Calculated properties

Q: What does DFT-PBEsol give for the (11-20) surface of SnZnCTe in R3m (3.8 Å film)?
A: The ionization energy is 5.1 eV.

Q: What does PET-OMat-S+D3(BJ) (machine-learned potential) give for phosphorus incorporated on the sulfur sublattice (site 1 of 2) in SnSSe in P3m1 (1 in 8)?
A: The substitution energy is 1.7 eV.

Task: estimate the vdW-DF-cx result for the (010) surface of NiFeB in Ima2 (5.0 Å film).
Answer: density of states within about 0.2 eV of the Fermi level 0.879 states/eV per atom, spin polarisation near the Fermi level -56.20 % and largest spin moment on one atom 2.787 μB

Q: What does DFT (LDA) give for a sheet of Mg4I5Br3 in Cm (1 layer)?
A: The ionization energy is 6.7 eV.

Q: What does HSEsol give for a neutral native oxygen interstitial in silicon dioxide in P6322 (36-atom cell)?
A: The theoretical gap between filled and empty levels is 3.398 eV, the net spin moment of the cell is 2 μB and the largest spin moment on one atom is 1.543 μB.

Q: What does DFT-r2SCAN give for the (110) surface of AlGaTi2 in Pmmm (9.3 Å film)?
A: The surface energy is 1.8 J/m2.

Q: What does DFT-PBE give for the (010) surface of GaAlN2 in Cm (7.9 Å film)?
A: The ionization energy is 5.7 eV.

Task: estimate the PBE+D3(BJ) result for Hg2SiO4 in Fddd.
Answer: theoretical widest gap near the Fermi level 1.236 eV and theoretical gap between filled and empty levels 1.236 eV

Task: estimate the MS2 result for a neutral missing oxygen atom in LiNbO3-type lithium tantalate (40-atom cell, from the pure elements) (remark: doubtful: it includes the strain energy of another functional's geometry).
Answer: formation energy 6.7 eV

Task: estimate the DFT-PBEsol result for nitrogen incorporated on the oxygen sublattice in TaK2SbO6 in Fm-3m (1 in 24).
Answer: substitution energy 5.1 eV

Task: estimate the HSE06@PBE result for the (11-20) surface of InAlO3 in R3c (10.3 Å film).
Answer: ionization energy 7.8 eV

Q: What does WC give for α-silicon nitride (remark: doubtful: it includes the strain energy of another functional's geometry)?
A: The formation energy is -1.3 eV/atom.
Experimentally, it has a formation enthalpy of -828.9 kJ/mol (α).

Q: What does DFT-PBEsol give for the (0001) surface of hcp Mg in P63/mmc (15.4 Å film)?
A: The theoretical band gap is 0.0 eV.
As measured, bulk Mg (P63/mmc) has a band gap of 0 eV (a metal, no gap).

Task: estimate the rev-vdW-DF2 result for selenium incorporated on the tellurium sublattice (next to 3 Bi) in GeBiSbTe4 in R3m (1 in 16).
Answer: substitution energy -0.2 eV

Task: estimate the DFT-r2SCAN result for the (010) surface of Pb3Se2Te in C2/m (20.2 Å film).
Answer: theoretical smallest direct gap 0.699 eV

Q: What does DFT-PBEsol give for a neutral missing silicon atom (site 3 of 7) in Si7CGe6 in R3m (42-atom cell)?
A: The density of states within about 0.4 eV of the Fermi level is 0.218 states/eV per atom.

Q: What does DFT-r2SCAN give for a neutral germanium-on-silicon antisite (next to 3 C and 1 Ge) in GeSi5C5Sn in Cm (36-atom cell, from the pure elements) (remark: doubtful: it includes the strain energy of another functional's geometry)?
A: The formation energy is 0.8 eV.

Q: What does DFT (LDA) give for a neutral missing nitrogen atom (next to 3 Si) in Ge3Si3N8 in P31c (28-atom cell) (remark: doubtful)?
A: The net spin moment of the cell is 1 μB.

Task: estimate the DFT-PBEsol result for Mg2GeO2Se2 in Cm.
Answer: mean electron effective mass 0.27 m_e

Task: estimate the MACE-MPA-0 (machine-learned potential) result for the (010) surface of NiPt3Si4 in P21/m (5.3 Å film).
Answer: surface energy 1.5 J/m2

Task: estimate the PBE0@PBE result for the (010) surface of In2AlGaP4 in Cm (6.1 Å film).
Answer: ionization energy 6.2 eV

Q: What does MACE-MPA-0 (machine-learned potential) give for Zn2SeTe in P3m1 (remark: without LO-TO splitting)?
A: The highest zone-center phonon frequency is 190 cm-1.

Task: estimate the PBE+D3(BJ) result for a sheet of InSb3Te6 in Cm (1 layer) (remark: doubtful).
Answer: ionization energy 5.0 eV

Q: What does DFT-PBEsol give for magnesium metasilicate in C2/m?
A: The lowest optical phonon at the zone centre (negative if imaginary) is 164.4 cm⁻¹, the mean electronic relative permittivity is 3.195 and the long-wavelength refractive index (mean over directions) is 1.788.
In the lab, MgSiO3 (Pbca) shows an electronic permittivity of 2.69 (along b, 60 K, polarised infrared reflectance). In the lab, MgSiO3 (clinoenstatite) shows a refractive index of 1.66 (at 589 nm, single value).

Q: What does DFT-PBEsol give for ZnCoMn2F8 in P2/m (remark: doubtful: it includes the strain energy of another functional's geometry)?
A: The energy of mixing from Co3ZnF8 and Mn3ZnF8 in the P2/m structure is 5.029 meV/atom.

Q: What does DFT-PBE give for the (0001) surface of Ru3Mo in P63/mmc (10.7 Å film)?
A: The density of states within about 0.2 eV of the Fermi level is 0.984 states/eV per atom.

Q: What does rVV10 give for Zr4CN3 in Pm-3m (remark: doubtful)?
A: The density of states within about 0.4 eV of the Fermi level is 0.301 states/eV per atom.

Task: estimate the DFT-PBEsol result for vanadium incorporated on the chromium sublattice in A15 Cr3Ge (4.17% V).
Answer: lattice constant a 4.535 Å, mean distance from the doped site to its 14 nearest neighbours 2.642 Å and change in volume per atom 0.420 %

Q: What does HSE03 give for a sheet of PtZrSn2S8?
A: The ionization energy is 6.9 eV.

Q: What does PET-MAD-S 1.6 (machine-learned potential) give for ZnBeCaGe2 in P4/nmm?
A: The shear modulus (Hill average) is 40.56 GPa, the Young's modulus (Hill average) is 101.7 GPa, the elastic constant C11 is 114.7 GPa, the elastic constant C12 is 48.73 GPa, the elastic constant C13 is 36.29 GPa and the elastic constant C33 is 147.0 GPa.

Q: What does PW91 give for the (001) surface of Cu3Au2 in C2/m (16.7 Å film)?
A: The density of states within about 0.2 eV of the Fermi level is 0.286 states/eV per atom.

Q: What does DFT-HSE06 give for the (100) surface of ZrHfO4 in I-4m2 (6.0 Å film)?
A: The theoretical smallest direct gap is 5.502 eV.